crystal & space group & system & measured & method & result \\
\hline
perovskite KNiF3 & Pm-3m & - & ordered moment = 1.9 μB (perovskite, for Ni, neutron diffraction) & r2SCAN meta-GGA & highest magnetic moment on any atom 1.68 μ_B; μ_0M_s 0.00 T; lowest energy among non-FM spin configurations, referenced to FM -113 meV per magnetic atom \\
LiMnPO4 & Pnma & cutoff: 4.4, rate: 1, voltage: 4.16, barrier: 0.35 & - & PyBaMM & simulated discharge specific energy (cathode mass basis) 699 Wh/kg; gravimetric discharge capacity of the modelled cell (cathode mass basis) 169 mAh/g; mean discharge voltage (cell simulation) 4.14 V \\
zinc-blende InAs & F-43m & - & volume = 27.79 Å³/atom (diffraction) & r²SCAN+rVV10 & average volume per atom 28.1 Å^3/atom \\
GaSb & - & - & - & r²SCAN+rVV10 & net magnetization 0.00 μB/atom \\
wurtzite ZnO & P63mc & - & volume = 11.90 Å³/atom (293 K, diffraction) & r2SCAN meta-GGA & average volume per atom 11.8 Å^3/atom \\
MgZn$_{2}$O$_{3}$ & Imm2, orthorhombic & gap: name QSGW with the vertex gap 4.802 direct_gap 4.802, wavelength: 222 & - & Independent particles on r²SCAN's bands & E(α = 1 μm⁻¹) 4.83 eV; index of refraction n(λ → ∞) at the independent-particle level 1.74 \\
ZnSe & - & density: 18, kelvin: 300, masses: electron 0.13 hole 1.97 & - & py-sc-fermi & log₁₀(p/cm⁻³) at 300 K 17.2 \\
In3GaP4 & I-42m & - & - & r2SCAN meta-GGA & formation energy per atom -0.40 eV/atom \\